Calculated properties

| crystal | symmetry | case | functional | volume [Å^3/atom] | experimental value |
|---|---|---|---|---|---|
| Ge2SSe | Pmn21 | - | LDA | 20.6 | - |
| Bi2 O8 P1 V1 | I-4, no. 82 | - | PET-OMAD-S (machine-learned potential) | 12.2 | - |
| Ge1 Sc4 Te7 | P-3m1, no. 164 | - | rev-vdW-DF2 | 29.2 | - |
| Hg1 O3 Si1 | C2/m, no. 12 | - | PBEsol | 11.7 | - |
| Nb1 S5 Ta1 | Amm2, no. 38 | external pressure of 3 GPa | PET-OMat-S (machine-learned potential) | 23.8 | - |
| Mg1 O2 Zn1 | P3m1, no. 156 | ε_biax = +2% in the (10-10) plane | PBE | 12.5 | - |
| Sn2SeTe3 | P-6m2 | - | LDA | 28.5 | - |
| alpha-CsPbI3 | - | external pressure of 2 GPa | PET-MAD-S 1.6+D3(BJ) (machine-learned potential) | 45.4 | CsPbI3 (Pnma) at ambient pressure: volume 47.46 Å³/atom (295 K, diffraction) |
| Al1 Ta1 Ti2 W4 | P4/mmm, no. 123 | - | PBE | 16.3 | - |
| Cu2 Ga1 O4 Sc1 | P-3m1, no. 164 | +1.6% uniaxial strain parallel to [0001] | MACE-MPA-0 (machine-learned potential) | 12.5 | - |
| C3 Nb1 Zr2 | Immm, no. 71 | - | PBE | 12.4 | - |
| Pb1 Si1 Sn2 | R3m, no. 160 | -2% uniaxial strain parallel to [0001] | r2SCAN | 32.3 | - |